Simulation summary

According to HSEsol, FeB2 (iron boride) (space group P63/mmc) (remark: without LO-TO splitting) has an ω_max(Γ) of 786 cm⁻¹.

According to PET-OMat-S (machine-learned potential), CdHg4Te5 (cadmium mercury telluride) (space group Imm2) has a Hill-averaged shear modulus G_H of 15.39 GPa, an E_VRH of 40.09 GPa, a Poisson's ratio (Hill) of 0.302, a longitudinal acoustic velocity (polycrystalline average) of 2.789 km s⁻¹, a transverse wave speed c_T in a polycrystalline solid of 1.485 km s⁻¹ and an elastic Debye temperature θ_D of 148.3 K. In experiments on Hg0.8Cd0.2Te (alloy, F-43m), the Young's modulus is 48.1 GPa (single crystal, (111) face, Bridgman-grown).

At the HISS level, intermetallic Cu6MgAl (space group P-6m2) shows a calculated band gap of 0.00 eV.

According to DFT-LDA, intermetallic Y6Pd2LiHg3 (space group I4mm) has a density of states within about 0.4 eV of the Fermi energy of 0.768 states/eV per atom.

At the HSE06 hybrid DFT level, intermetallic LaScNiCu (space group Amm2) shows a calculated band gap of 0.00 eV.

According to DFT (PBEsol), GaAlB2N4 (space group R3m) has a formation energy per atom of -0.84 eV atom⁻¹.

At the PET-MAD-S 1.6 (machine-learned potential) level, SiC (space group Imm2) (under 10 GPa pressure) shows an average volume per atom of 10.3 Å^3/atom. Experimentally, SiC (R3m) at ambient pressure has a volume of 10.36 Å³/atom (diffraction).

According to r²SCAN+SOC, BaLa2Ag3 (space group P4/mmm) has a density of states within about 0.2 eV of the Fermi energy of 0.858 states/eV per atom.